DFT results

| compound | space group | case | functional | remark | result | measured |
|---|---|---|---|---|---|---|
| α-quartz O2Si | #154 | - | PBE0@PBE | - | theoretical minimum vertical band gap 8.763 eV | O2Si (P42/mnm): optical gap 8.75 eV (single crystal, 290 K, optical absorption threshold) |
| AuCu2Ni6Sn3 | #164 | +1% (0001) biaxial strain | PBEsol | - | a 4.253 Å; c lattice constant 10.33 Å; theoretical density 10.60 g cm⁻³; nearest-neighbor distance averaged over all atoms 2.532 Å; shortest center-to-vertex distance in the Sn coordination polyhedron 2.515 Å; maximum distance from Sn to its first-shell neighbors 3.031 Å | - |
| GeO2 | P6322 | - | PBEsol | - | E_f -1.61 eV atom⁻¹ | GeO2 (phase not stated): formation enthalpy -538 kJ/mol (298 K) |
| BeCo2Ti | #225 | - | SevenNet-0 (machine-learned potential) | - | bulk modulus B 172 GPa | - |
| GaInPSb | #160 | -2.4% [0001] uniaxial strain | PBE | - | atomic volume 28.1 Å^3/atom | - |
| MoO6W | #38 | - | PBE | - | a 7.449 Å; b 5.560 Å; c lattice constant 5.598 Å; theoretical density 5.383 g cm⁻³; nearest-neighbor distance averaged over all atoms 1.799 Å; shortest center-to-vertex distance in the Mo coordination polyhedron 1.740 Å | - |
| Al4S2SeTe | #156 | - | PBE+D3(BJ) | - | average electron effective mass 0.65 mₑ | - |
| Hg2La | #191 | - | PET-OMat-S (machine-learned potential) | - | atomic volume 27.1 Å^3/atom | volume 25.83 Å³/atom (diffraction) |
| HfZn | #221 | - | PBEsol | - | atomic volume 17.3 Å^3/atom | - |
| Pt3S3SeTe2 | - | two-dimensional structure, ε_biax = -1% in plane | PBE | doubtful | valence band maximum below the vacuum level 4.99 eV | - |
| Cd2SSe | #156 | -0.5% (0001) biaxial strain | PBEsol | - | atomic volume 26.3 Å^3/atom | - |
| GaNbSe2Te2 | - | two-dimensional structure | PBEsol+SOC | - | near-Fermi-level density of states (DOS, window half-width ≈ 0.2 eV) 0.503 states/eV per atom | - |
| HTaV | #8 | - | PBEsol | - | a 4.601 Å; b 3.215 Å; c lattice constant 4.477 Å; theoretical density 11.68 g cm⁻³; nearest-neighbor distance averaged over all atoms 1.827 Å; conventional unit-cell parameter β 90.20 degrees | - |
| Li2PbSn | #123 | -1.5% [110] uniaxial strain | vdW-DF-cx | - | atomic volume 21.3 Å^3/atom | - |
| orthorhombic FeS2 | - | -1% (001) biaxial strain | PET-OMAD-S (machine-learned potential) | - | atomic volume 12.8 Å^3/atom | unstrained FeS2 (Pnnm): volume 13.61 Å³/atom (diffraction) |
| PbZrO3 | Amm2 | -3% biaxial strain in the (001) plane, other dimensions held | PBE | - | nearest-neighbor distance averaged over all atoms 2.091 Å; shortest center-to-vertex distance in the Zr coordination polyhedron 2.004 Å; maximum distance from Zr to its first-shell neighbors 2.199 Å | - |